* ordered In0.125Ga0.75Al0.125N (space group P-42m), ε_biax = +2.4% in the (001) plane, all other strains zero: HSE06@PBE computed E_gap 2.22 eV
* In2Ga4P5As (space group Cm), -3.6% uniaxial strain along [100], other dimensions held: GGA-PBEsol mean NN distance 2.364 Å, shortest Ga–X distance (X in the first shell) 2.289 Å, maximum distance from Ga to its first-shell neighbors 2.396 Å
* VTaSi4 (space group C2/m): SevenNet-0 (machine-learned potential) Voigt–Reuss–Hill shear modulus 64.00 GPa, polycrystalline Young's modulus (Hill) 171.9 GPa, Hill-averaged Poisson ratio 0.343, aggregate compressional wave velocity VP 6.253 km/s, speed of sound (shear waves, polycrystal) 3.055 km/s, ΘD (elastic) 425.0 K
* Ti2VCN2 (space group C2), C2 atomic arrangement: r²SCAN (remark: doubtful: it includes the strain energy of another functional's geometry) energy difference ΔE with respect to the Immm ordered configuration -21.48 meV per atom
* B32 LiCd: LDA formation enthalpy -0.29 eV atom⁻¹
* FeCo (space group R-3m): revTPSS net spin moment 2.16 μB/atom [experimental value: FeCo (CsCl type (B2), Pm-3m): saturation moment per atom 2.35 μB (atomically ordered)]
* ordered ZnS0.6Te0.4 (space group R3m), -3% strain along the [11-20] axis, no transverse cell relaxation: GGA-PBEsol mean NN distance 2.376 Å, shortest Zn–X distance (X in the first shell) 2.283 Å, maximum distance from Zn to its first-shell neighbors 2.606 Å
* ordered PbSe0.5Te0.5 (space group R-3m): GGA-PBEsol volume per atom 30.8 Å^3/atom
* rutile TiO2 (space group P42/mnm): GGA-PBEsol volume per atom 10.4 Å^3/atom [experimental value: volume 10.41 Å³/atom (diffraction)]
* YSc4N5 (space group R-3m), ε_biax = +0.8% in the (10-10) plane: GGA-PBEsol volume per atom 11.9 Å^3/atom
* ordered Ti0.5Hf0.5RuN (space group P4mm): WC (remark: doubtful: it includes the strain energy of another functional's geometry) formation enthalpy -0.16 eV atom⁻¹
* AlTaO4 (space group I4_1md): GGA-PBEsol minimum optical phonon frequency ω_min at the Γ point (imaginary modes negative) 98.25 1/cm, direction-averaged optical dielectric constant 4.746, long-wavelength index of refraction (isotropic average) 2.179, birefringence n∥ − n⊥ relative to the optic axis 0.027
* Sc5In2N7 (space group Immm), ordering with Immm symmetry, 29% of pairs unlike: GGA-PBEsol volume per atom 11.6 Å^3/atom
* ordered Hf0.25Ti0.75Si0.5Ge0.5 (space group Pmmm): LDA (remark: doubtful: it includes the strain energy of another functional's geometry) formation enthalpy -0.53 eV atom⁻¹
* TiNbO4 (space group Pmma), uniaxial [010] strain of -0.75%: GGA-PBEsol (remark: doubtful: the average over energy may be far from the value at the Fermi level itself, and can even change the other way) electronic DOS in a window of about ±0.4 eV centered on the Fermi energy 0.605 states/eV per atom
* AgAuTe (space group Cmcm), uniaxial [001] strain of -4.5%: GGA-PBEsol a-axis length 4.451 Å, lattice constant b 8.607 Å, cell length c 7.437 Å, crystal density 10.08 g/cm^3, mean NN distance 2.706 Å, shortest Au–X distance (X in the first shell) 2.714 Å
* rock-salt CaS (space group Fm-3m): rSCAN volume per atom 23.1 Å^3/atom [experimental value: volume 23.03 Å³/atom (diffraction)]
* TiMoRu2 (space group P4/mmm): GGA-PBEsol volume per atom 14.2 Å^3/atom
* NiSe (space group P4_2/mmc), uniaxial [001] strain of +1.5%: GGA-PBEsol computed E_gap 0.00 eV
* ordered Ta0.5Nb0.5SiC2 (space group P3m1), ordering with P3m1 symmetry, 10% of pairs unlike: r²SCAN (remark: doubtful: it includes the strain energy of another functional's geometry) energy per atom referenced to the P3m1-ordered phase with 40% unlike pairs -93.35 meV per atom
* ordered Ta0.4Nb0.6C (space group C2/m): MACE-MPA-0 (machine-learned potential) B0 354 GPa
* cubic KTaO3: PBE0@PBE computed E_gap 4.58 eV [experimental value: band gap 3.6 eV (powder, diffuse reflectance absorption spectroscopy)]
* BiSbSeTe2, 2D slab: GGA-PBEsol mean NN distance 2.992 Å, z_max − z_min of the atomic positions 7.114 Å, a-axis length 4.203 Å, mean bond length between the Bi site and its 6 nearest neighbours 3.038 Å
* ordered ZnS0.25Se0.5Te0.25 (space group P3m1): Stillinger-Weber (force field) Voigt–Reuss–Hill shear modulus 34.45 GPa, polycrystalline Young's modulus (Hill) 91.01 GPa, elastic constant C11 150.9 GPa, elastic constant C12 72.40 GPa, elastic constant C13 52.34 GPa, elastic constant C33 117.3 GPa
* Zr2MoN3 (space group Immm): MACE-MPA-0 (machine-learned potential) Voigt–Reuss–Hill shear modulus 80.35 GPa, polycrystalline Young's modulus (Hill) 217.6 GPa, Hill-averaged Poisson ratio 0.354, aggregate compressional wave velocity VP 6.825 km/s, speed of sound (shear waves, polycrystal) 3.244 km/s, ΘD (elastic) 479.8 K
* GeZrN2 (space group R-3m): SevenNet-l3i5 (machine-learned potential) (remark: without LO-TO splitting) highest-frequency Γ mode without LO–TO splitting 476 1/cm
* CuSnAl (space group Fmmm): GGA-PBE volume per atom 18.2 Å^3/atom
* Mg3Y2In3 (space group P-6m2): LDA electronic DOS in a window of about ±0.2 eV centered on the Fermi energy 0.660 states/eV per atom
* InGaAlAs3 (space group P1): PET-OMAD-S (machine-learned potential) formation enthalpy -0.30 eV atom⁻¹
* monoclinic Nb6C5, uniaxial [100] strain of -1.2%: GGA-PBE maximum distance from C to its first-shell neighbors 2.276 Å, average strain perpendicular to the loading direction 0.295 %
* Pb3HgMgTe5 (space group R3m): TPSS (remark: doubtful: so small a gap may close between the k-points) computed E_gap 0.03 eV
* ordered ZnS0.4Se0.4Te0.2 (space group I-4m2), uniaxial [001] strain of +2%: PBEsol0 computed E_gap 2.62 eV